DFT results

Within DFT-PBEsol, K5AgS3 in P-62m (+1.5% biaxial strain in the (0001) plane) (remark: doubtful) is found to have a static ε_r of 11.9.

TiSiN2O in No. 9 was studied in SevenNet-l3i5 (machine-learned potential), where its bulk modulus K equals 116 GPa.

W3Mo2Si10 in C2/m (+1% uniaxial strain along [001], other dimensions held) was studied in DFT-PBEsol, where its computed E_gap equals 0.00 eV.

W2NbCN2 in No. 8 (Cm-type order, 44% pairs of dissimilar atoms) was studied in DFT-r2SCAN, where its heat of formation equals -0.50 eV/atom.

Within DFT-PBEsol, RuNi3Ge2Si2 in Pm is found to have an average volume per atom of 12.9 Å^3/atom.

Na4MoWO8 in No. 216 (under uniaxial strain of +2.4% in the [110] direction, other dimensions fixed) was studied in HSE06@PBE, where its computed minimum direct energy gap equals 6.392 eV.

Within DFT (LDA), Cs2Ga2SO3 in No. 166 (remark: without LO-TO splitting) is found to have a maximum zone-center phonon frequency (no LO-TO splitting) of 909 cm⁻¹.

Ti2NbN3 in P-3m1 (-1.2% biaxial strain in the (0001) plane) was studied in SevenNet-0 (machine-learned potential), where its average volume per atom equals 10.0 Å^3/atom.

NaVOH3 in No. 2 (at the lattice parameters of NaNbOH3) was studied in DFT-HSE06, where its net spin moment equals 0.17 Bohr magnetons per atom.

Ag9InSn2 in No. 187 was studied in PET-OMAD-S (machine-learned potential), where its heat of formation equals 0.07 eV/atom.

NbW3S7Se in Pm (+2% uniaxial strain along [100]) was studied in GFN1-xTB (tight binding), where its near-Fermi-level density of states (DOS, window half-width ≈ 0.4 eV) equals 0.329 states/eV per atom, its total energy per atom referenced to zero strain equals 3.463 meV per atom and its σ (uniaxial, tension positive) equals 3.054 GPa.

6H-SiC in P63mc (started as P63mc (form 1)) was studied in DFT-PBEsol, where its average volume per atom equals 10.3 Å^3/atom. Experimentally, it has a volume of 10.36 Å³/atom (6-layer polytype, diffraction).

β-GaS (-1.5% strain applied along the [1-100] axis) was studied in PBE+D3(BJ), where its total energy per atom referenced to zero strain equals 1.708 meV per atom and its σ (uniaxial, tension positive) equals -1.550 GPa.

rock-salt RbBr in Fm-3m was studied in r2SCAN+D3(BJ), where its hole effective mass (harmonic mean over directions) equals 1.465 mₑ.

Within rev-vdW-DF2, ordered W0.5Mo0.5S2 in No. 187 (+1% (0001) biaxial strain) is found to have a computed E_gap of 0.79 eV. Measurements on unstrained W0.5Mo0.5S2 (alloy, P63/mmc) find a band gap of 1.4 eV (photoluminescence at ambient conditions).

Within DFT-PBE, Li2NbO2 in C2/m (remark: doubtful: it includes the strain energy of another functional's geometry) is found to have a heat of formation of -1.83 eV/atom.